DFT results

Calculations on the (0001) surface of Ti4Ta3Hg2B12 [P-3m1] with the study of adsorption in HSE06+D4 (starting from r2SCAN's structures) yield an adsorption energy of O by HSE06+D4 of 2.42 eV.
With r2SCAN+rVV10, we obtain for the (100) face of foordite (tin niobate) (against: water) a semilocal ionisation energy of 5.26 eV and a semilocal electron affinity of 3.38 eV.
Calculations on ordered LaW0.5Mo0.5N3 [Pc, no. 7] with r2SCAN yield a calculated band gap of 1.39 eV.
With r2SCAN, we obtain for Ni2Ir [Immm, no. 71] a shear modulus of 118 GPa and a Young's modulus of 306 GPa.
Calculations on ordered Zr0.5Ti0.5O2 [P2/c, no. 13] with r2SCAN yield a mean surface energy of the equilibrium shape of 1.05 J/m², a share of the equilibrium shape on its main form of face of 38 %, a flatness of the equilibrium shape of 1.49, an elongation of the equilibrium shape of 1.34, a sphericity of the equilibrium shape of 0.86 and a formation energy of a 5 nm particle of -3.433 eV per atom.
With r2SCAN+rVV10, we obtain for rhombohedral diantimony tritelluride [R-3m, no. 166] a shear modulus of 20 GPa and a Young's modulus of 50 GPa. As measured, it has a shear modulus of 18 GPa (polycrystal, 300 K, resonant ultrasound) and a Young's modulus of 45 GPa (polycrystal, 300 K, resonant ultrasound).
Calculations on tetragonal calcium wolframate with HSE06 yield a calculated least direct gap of 5.69 eV and a calculated band gap with spin-orbit coupling of 5.65 eV.
With r2SCAN, we obtain for Zr2Co3Sn2 [P-4m2, no. 115] a volume of 17.0 Å³/atom.
Calculations on the (0001) face of KAc2Te3 [P63/mmc, no. 194] with r2SCAN+rVV10 yield a surface energy of 0.43 J/m2.
Calculations on NiTi7O16 [P21/m, no. 11] with r2SCAN yield a bulk modulus of 193 GPa.
Calculations on HfNb12Se25 [Pm] with r2SCAN+rVV10 (remark: the magnetic order is undecided) yield a net magnetic moment of 0.19 μB/atom.
With r2SCAN, we obtain for BeAl2C2 [R3m] a density of 2.86 g/cm³, an energy above competing phases of 48 meV/atom and a cohesive energy of 5.44 eV/atom.
With r2SCAN, we obtain for mercuric molybdate (HgMoO4) [C2/c, no. 15] an electronic permittivity by r2SCAN of 4.95.
With r2SCAN, we obtain for Ta3V2BeSi3 [P63/mcm] a volume of 13.7 Å³/atom.
Calculations on LiMgCdGaO4 [Pc, no. 7] with HSE06 yield a calculated least direct gap of 3.83 eV.
Calculations on LiCa2Mg2AlN4 [C2/m, no. 12] with r2SCAN yield a volume of 12.2 Å³/atom.
Calculations on the (110) face of Y4Mg3Si2 [Amm2, no. 38] with r2SCAN yield a surface energy of 0.92 J/m2.
Calculations on LaCoGa [C2/m, no. 12] with r2SCAN yield a density of 7.41 g/cm³, an energy above competing phases of 57 meV/atom, a cohesive energy of 4.24 eV/atom and a states at Fermi level of 0.59 per eV per atom.
With r2SCAN, we obtain for the (100) face of Ca8As2S5 [I4/mmm, no. 139] a work function of 4.75 eV.
With r2SCAN+rVV10, we obtain for CaBe2(NH3)2F6 [P-3, no. 147] a density of 2.16 g/cm³, an energy above competing phases of 9 meV/atom and a cohesive energy of 4.50 eV/atom.
With HSE06, we obtain for Sr2Bi2O2S3 [C2/m, no. 12] a calculated least direct gap of 2.17 eV and a calculated band gap with spin-orbit coupling of 1.61 eV.
Calculations on Ba3Sr3Ga2N6 [P-6] with HSE06 yield a calculated least direct gap of 1.16 eV.
With r2SCAN, we obtain for Sc3Co [Pnma] a bulk modulus of 74 GPa.
With r2SCAN, we obtain for CrBO3 [R-3c] a density of 4.26 g/cm³, an energy above competing phases of -35 meV/atom and a cohesive energy of 6.16 eV/atom.
With r2SCAN, against HSE06's band edges, we obtain for Cs vacancy in CsWO3F [P-6] a defect's donor level, below the conduction-band bottom of 3.45 eV, a defect's acceptor level, above the valence-band top of 0.91 eV and a defect's deepest level, from the nearer band edge of 0.91 eV.
Calculations on a neutral strontium monovacancy in Sr2GeAs4 [I-42d, no. 122] (Sr-rich chemical potentials) with r2SCAN yield a formation energy of 3.45 eV.
With LDA, we obtain for La4Si4O13 [P-1, no. 2] a volume of 12.9 Å³/atom.
With r2SCAN, we obtain for Y2HfO5 [Cmcm, no. 63] a density of 5.84 g/cm³, an energy above competing phases of 50 meV/atom and a cohesive energy of 7.43 eV/atom.
Calculations on CsPbSi2O4Cl [P-3m1, no. 164] with r2SCAN yield a net magnetic moment of 0.00 μB/atom.
Calculations on the (0001) face of GaHf2NTe2 [P-3m1, no. 164] with r2SCAN yield a surface energy of 0.15 J/m2.
With HSEsol, we obtain for Mg13Cd7Zn14SnSe35 [P1, no. 1] a calculated band gap with spin-orbit coupling of 1.32 eV, a density of 4.64 g/cm³ and an energy above competing phases of 39 meV/atom.
With r2SCAN, we obtain for the (110) face of VMo [Pm-3m, no. 221] a work function of 4.67 eV.